When V_{Se}^0 (next to 2 Cd and 2 Zn) in orthorhombic Cd3ZnSe2Te2 in Amm2 (simulation box of 32 atoms) is calculated with r²SCAN+D3(BJ), the calculated largest energy gap near the Fermi level is 1.356 eV and the calculated energy gap between occupied and unoccupied states is 1.356 eV.
When V_{Te}^0 in tetragonal Cu2MoTe4 in I-4 (simulation box of 35 atoms) is calculated with WC, the calculated largest energy gap near the Fermi level is 0.331 eV and the calculated energy gap between occupied and unoccupied states is 0.331 eV.
When Ge_{P} (next to 2 Al and 2 Ga) in triclinic Ga4Al3P2As5 in P1 (1 of 4 replaced) is calculated with DFT (LDA), the calculated largest energy gap near the Fermi level is 0.985 eV and the calculated energy gap between occupied and unoccupied states is 0.000 eV.
When Cd_{V} in wakefieldite (YVO4) (1 of 6 replaced) is calculated with DFT-HSE06, the calculated largest energy gap near the Fermi level is 2.274 eV, the calculated energy gap between occupied and unoccupied states is 1.507 eV, the total spin magnetic moment of the cell is 3 μB and the maximum spin magnetic moment on a single atom is 0.615 μB. As measured, undoped YVO4 (I41/amd) has a band gap of 3.8 eV.
When hexagonal Ca3BSbO3 in P6_3/mmc is calculated with DD-RSH-CAM, the calculated largest energy gap near the Fermi level is 3.414 eV and the calculated energy gap between occupied and unoccupied states is 3.414 eV.
When Zr_{Hf}^0 (site 3 of 3) in trigonal Hf3ZrS6Se2 in P3m1 (simulation box of 36 atoms) is calculated with HSE06+D3(BJ), the calculated largest energy gap near the Fermi level is 1.204 eV and the calculated energy gap between occupied and unoccupied states is 1.204 eV.
We ran r²SCAN+D3(BJ) on Gd_{Bi} in rhombohedral Bi2Se3 in R-3m (1 of 14 replaced) and found that its calculated largest energy gap near the Fermi level is 0.948 eV and its calculated energy gap between occupied and unoccupied states is 0.948 eV. In the lab, undoped Bi2Se3 (tetradymite, R-3m) shows a band gap of 0.27 eV (298 K).
When ferroelectric LiNbO3 is calculated with SOGGA11-X, the calculated largest energy gap near the Fermi level is 7.200 eV and the calculated energy gap between occupied and unoccupied states is 7.200 eV. Measurements on LiNbO3 (R3c) find an optical gap of 3.68 eV (direct, stoichiometric composition).
We ran GFN1-xTB (tight binding) on monoclinic SnSi5C6 in Cm and found that its calculated largest energy gap near the Fermi level is 2.598 eV and its calculated energy gap between occupied and unoccupied states is 2.598 eV.
When monoclinic Li2MnI5 in Cm is calculated with r²SCAN+rVV10, the calculated largest energy gap near the Fermi level is 1.101 eV and the calculated energy gap between occupied and unoccupied states is 0.126 eV.
When Sc_{In} in alpha-CuInSe2 (1 of 8 replaced) is calculated with r²SCANh, the calculated largest energy gap near the Fermi level is 0.957 eV and the calculated energy gap between occupied and unoccupied states is 0.957 eV. Experimentally, undoped CuInSe2 (chalcopyrite, I-42d) has a band gap of 1.0 eV (298 K).
We ran DFT-HSE06 on F_{i}^0 in trigonal Ba2H3I in P-3m1 (simulation box of 24 atoms) (remark: doubtful) and found that its calculated largest energy gap near the Fermi level is 1.373 eV.
When NaMnGe2O6 in C2/c is calculated with r²SCAN+rVV10, the calculated largest energy gap near the Fermi level is 0.874 eV and the calculated energy gap between occupied and unoccupied states is 0.874 eV.
When C_{O} (site 1 of 3) in B-V2O5 in C2/c (10% C substitution) is calculated with PBEsol+U (remark: doubtful), the calculated largest energy gap near the Fermi level is 0.230 eV. When undoped V2O5 (Pmmn) is measured, the band gap is 2.23 eV.
We ran r²SCAN+D3(BJ)-ATM on rhombohedral Bi6TeO12 in R-3 and found that its calculated largest energy gap near the Fermi level is 2.885 eV and its calculated energy gap between occupied and unoccupied states is 2.885 eV.
We ran DFT-PBEsol on Sn substituting for Al (site 3 of 3) in In3Al3PAs5 in R3 (1 in 6) and found that its calculated largest energy gap near the Fermi level is 0.428 eV and its calculated energy gap between occupied and unoccupied states is 0.000 eV.
When monoclinic Ga6Al9AsP11Sb3 in C2 is calculated with r²SCAN50, the calculated largest energy gap near the Fermi level is 3.393 eV and the calculated energy gap between occupied and unoccupied states is 3.393 eV.
When Ca substituting for Mo in wolframite-type NiMoO4 in P2/c (12.5% Ca) is calculated with DFT-r2SCAN (remark: not the ground state), the calculated largest energy gap near the Fermi level is 0.402 eV and the calculated energy gap between occupied and unoccupied states is 0.402 eV. In the lab, undoped NiMoO4 (P2/c) shows a band gap of 1.7 eV (polycrystal, 295 K, optical reflectance edge).
When Sb_{Te} in orthorhombic InBiTe in Pnma (12.5% Sb substitution) is calculated with DFT-PBEsol (remark: doubtful), the calculated largest energy gap near the Fermi level is 0.323 eV.
We ran r²SCAN50 on V_{O}^0 in cubic Mn2O3 (simulation box of 40 atoms) and found that its calculated largest energy gap near the Fermi level is 3.681 eV, its calculated energy gap between occupied and unoccupied states is 3.681 eV, its total spin magnetic moment of the cell is 66 μB and its maximum spin magnetic moment on a single atom is 4.284 μB. In the lab, Mn2O3 (Ia-3) shows a band gap of 1.4 eV (film, optical absorptance).
We ran DFT-HSE06 on orthorhombic HZnOF in Pnma and found that its calculated largest energy gap near the Fermi level is 4.761 eV and its calculated energy gap between occupied and unoccupied states is 4.761 eV. In the lab, HZnOF (Pna21) shows an optical gap of 3.25 eV (298 K, indirect transition assumed, UV-Vis Tauc plot).
When V_{Br}^0 (site 1 of 2) in triclinic SbBrCl3 in P1 (simulation box of 30 atoms) is calculated with RS-DDH (remark: doubtful), the calculated largest energy gap near the Fermi level is 1.986 eV.
We ran DFT-HSE06 on In substituting for Ag in orthorhombic AgCNS in Pnnm (1 in 8) and found that its calculated largest energy gap near the Fermi level is 3.502 eV and its calculated energy gap between occupied and unoccupied states is 3.502 eV. Measurements on AgCNS (C2/c) find a band gap of 3.4 eV (powder, nanostructure, diffuse reflectance).
We ran DFT-r2SCAN on S_{O} (site 1 of 2) in trirutile ZnTa2O6 (4.17% S substitution) and found that its calculated largest energy gap near the Fermi level is 2.629 eV and its calculated energy gap between occupied and unoccupied states is 2.629 eV. Experiment gives undoped ZnTa2O6 (Pbcn) a band gap of 4.36 eV.